First-principles data

Compound  Symmetry  System  Functional  Remark  Result  lab value
TaZr2Te6  C2/m  -  TPSS  -  electronic DOS in a window of about ±0.2 eV centered on the Fermi energy 0.468 states/eV per atom  -
AgK2Cs3Sb2  R-3m  -3.6% biaxial strain in the (10-10) plane, other dimensions held  AM05  -  hole effective mass m_h* harmonically averaged over directions 1.065 mₑ  -
AuInS  R-3m  -  PET-OMat-S (machine-learned potential)  -  elastic stiffness constant C44 3.92 GPa; polycrystalline Poisson's ratio ν (Hill average) 0.409; polycrystalline P-wave velocity 2.213 km s⁻¹; polycrystalline transverse sound velocity 0.870 km s⁻¹; Debye characteristic temperature from elastic data 98.73 K  -
ZrTeClI  R3m  -  rVV10  -  average electron effective mass 0.80 mₑ  -
TiHf3Ca4O11  Pm  -  GGA-PBEsol  -  average volume per atom 13 Å³ per atom  -
AgCoTi6  I4/mmm  -  AM05  doubtful: it includes the strain energy of another functional's geometry  formation energy from the elements 0.0 eV atom⁻¹  -
ZnPt2Fe  P4/mmm  -  r²SCAN  -  electronic DOS in a window of about ±0.2 eV centered on the Fermi energy 0.402 states/eV per atom; mean Fermi speed 6.438 10⁵ m/s; electron spin polarization in an energy window around E_F -45.81 %; max. atomic spin moment m_s 3.427 Bohr magnetons  -
GeSiC  Ima2  at 9 GPa  r²SCAN+rVV10  -  electronic DOS in a window of about ±0.2 eV centered on the Fermi energy 0.330 states/eV per atom  -
NbTaI6Br2  C2  +0.75% uniaxial strain along [010]  rVV10  -  average electron effective mass 1.23 mₑ  -
carbon bisulfide  Cmce  at 0.5 GPa  r²SCAN+D3(BJ)  doubtful  c lattice constant 9.116 Å  CS2 (Cmce): a = 6.344, b = 5.524, c = 8.997 Å (single crystal, 143 K, single-crystal X-ray diffraction, on the paper's own axes)
Sn3TiO8  Immm  -  HSE  -  calculated band-gap energy 3.8 eV  -
wolframite InTaO4  P2/c  -3% uniaxial strain along [100]  GGA-PBEsol  -  first-shell In bond distance (max.) 2.216 Å; average Poisson strain 1.187 %  -